Calculated properties

PbSnSeTe [R3m] was studied in DFT-LDA, where its volume equals 28.7 Å³/atom.
Within SG4, Cu6Zn2N [P4/mmm, No. 123] is found to have a volume of 11.8 Å³/atom.
Within rSCAN, Ba2SbCl [R-3m, No. 166] is found to have a volume of 40.1 Å³/atom.
GaAl4N5 [I-4, No. 82] (pressure: 2.5 GPa) was studied in rMS-RPBEl, where its volume equals 10.7 Å³/atom.
Within optB88-vdW+U, LaOsGe3 [I4mm] is found to have a volume of 20.8 Å³/atom.
Within DFT (PBEsol), PdSe2F [C2221] is found to have a volume of 18.4 Å³/atom.
Cd3ZnSe3Te [Cm] was studied in r2SCAN meta-GGA, where its volume equals 28.7 Å³/atom.
Ag2Ga2S3Te [P3m1] was studied in DFT-LDA, where its volume equals 22.3 Å³/atom.
Within PET-MAD-S 1.6 (machine-learned potential), B4PBiSb2 [R3m, No. 160] is found to have a volume of 17.0 Å³/atom.
CuAsN2 [I-42d, No. 122] was studied in GAM, where its volume equals 11.8 Å³/atom.
Within r2SCAN+D3(BJ)-ATM, RbLiBr2 [Immm, No. 71] (pressure: 1.5 GPa) is found to have a volume of 28.7 Å³/atom. Measurements on RbLiBr2 (Cmcm) at ambient pressure find a volume of 31.56 Å³/atom (diffraction).
Within SOGGA, NiTe2 [Pa-3, No. 205] is found to have a volume of 20.6 Å³/atom. When NiTe2 (P-3m1) is measured, the volume is 22.94 Å³/atom (diffraction).
CdZn3Se4 [P-4m2, No. 115] was studied in Stillinger-Weber (force field), where its volume equals 23.9 Å³/atom.
HfSH2 [R-3m, No. 166] was studied in HSE06+D3(BJ), where its volume equals 11.3 Å³/atom.
Within revTPSS, inverse Heusler Fe2CoGe is found to have a volume of 11.2 Å³/atom.
Within r2SCAN meta-GGA, NaAlSe2 [I-42d] is found to have a volume of 26.2 Å³/atom. In experiments on NaAlSe2 (C2/c), the volume is 24.88 Å³/atom (diffraction).
Within DFT (PBEsol), CsRbP2F8 [C2, No. 5] is found to have a volume of 19.7 Å³/atom.
Within PET-MAD-S 1.6 (machine-learned potential), HfPdCu [I4mm, No. 107] is found to have a volume of 16.0 Å³/atom.
BaAl [Cmcm] was studied in DFT-LDA, where its volume equals 34.4 Å³/atom.
Al2B3N5 [Imm2, No. 44] was studied in DFT (PBEsol), where its volume equals 7.6 Å³/atom.
Within DFT-LDA, Hf4BN3 [Pm-3m, No. 221] is found to have a volume of 11.6 Å³/atom.
KMgBiBr6 [P312] was studied in PET-OMat-S (machine-learned potential), where its volume equals 37.2 Å³/atom.
Within r2SCAN meta-GGA, SrYZn2Ga2 [P-3m1, No. 164] is found to have a volume of 22.3 Å³/atom.
ZrCuGaSn [P-1, No. 2] was studied in r2SCAN meta-GGA, where its volume equals 17.8 Å³/atom.